Computed values

La7O8Te2 (I4/mmm) by r2SCAN+D4 -> formation energy -3.33 eV/atom
GaIr2O6 (P42/mnm) by DFT (r2SCAN) (remark: the magnetic order is undecided) -> largest atomic moment 0.20 μB, magnetisation 0.00 T, size of the spin polarisation at Fermi level 0.00 %, lead of parallel spins over the best other order -1 meV per magnetic atom
ZrZnAl₆ (P4/mmm) by DFT (r2SCAN) -> formation energy -0.18 eV/atom
CsSb (P212121) by hybrid DFT (HSE06) -> theoretical least direct gap 1.11 eV, theoretical band gap with spin-orbit coupling 1.06 eV; vs measured: band gap 0.8 eV
Ag₃₂Cu₁₅Ga₂O₄(PO₄)₁₅ (P1) by DFT (r2SCAN) -> formation energy -1.23 eV/atom
Lu₂Al₂S₂F₇ (1 1 0) surface (I4/mmm) by DFT (r2SCAN) -> surface energy 0.71 J/m2
KSc₂₁B₂₄Sb₆O₂N₄ (P-62m) by DFT-PBEsol -> net magnetic moment 0.00 μB/atom
Zn11Fe6Ti6O32 (R32) by r2SCAN+U -> net magnetic moment 0.00 μB/atom
BaBi2O4 (C2/m) by r2SCAN+U -> volume 22.1 Å³/atom
Nb₂MoO₈ (P1), Cuᵢ by DFT (r2SCAN) -> binding energy of one added Cu atom -1.28 eV, volume that one added Cu atom takes up 2.4 Å³, change of the cell's net moment with one Cu atom added 1 μB
TaTe2 (P-1) by r2SCAN+D4 -> volume 28.1 Å³/atom; vs measured: TaTe2 (C2/m): volume 26.32 Å³/atom (diffraction)
RhIr₆ (R-3) by DFT (r2SCAN) -> shear modulus 230 GPa, Young's modulus 571 GPa
AgRhSe₂ (R3m) by r2SCANh -> theoretical least direct gap 1.26 eV, theoretical band gap with spin-orbit coupling 0.88 eV, density 7.39 g/cm³, energy above competing phases 3 meV/atom
Bi₂Mg₃O₆(OH)₄ (Cm) by r2SCAN+rVV10 -> theoretical band gap 1.75 eV
Cu3Ga5As2Te6 (I-43m), (110) surface by r2SCAN+rVV10 -> surface energy 0.55 J/m2
scheelite-type GdVO₄ by DFT (r2SCAN) -> shear modulus 61 GPa, Young's modulus 162 GPa
Hf₃Ti₃C₄Bi₂ (P3m1) by DFT (r2SCAN) -> shear modulus 84 GPa, Young's modulus 214 GPa
La12OsMo11N36 (P1) by HSEsol -> net magnetic moment 0.00 μB/atom
Tb2Ge2O7 (C2/m), neutral O vacancy, O-rich by DFT (r2SCAN) -> formation energy 3.74 eV
VMnP (1 0 1) surface (Pnma) by DFT (r2SCAN) -> surface energy 2.13 J/m2
Ni₂Pt₃ (I4/mmm) by DFT (r2SCAN) -> density 17.19 g/cm³, energy above competing phases 10 meV/atom, cohesive energy 5.39 eV/atom, states at Fermi level 0.89 per eV per atom
ZrTiSn₂O₆ (R3) by hybrid DFT (HSE06) -> volume 18.4 Å³/atom
B7AsO12 (P31) by DFT (r2SCAN) -> formation energy -2.37 eV/atom
Y₃BiS₆ (C2/m) by G₀W₀@r2SCAN -> theoretical band gap by G0W0 2.91 eV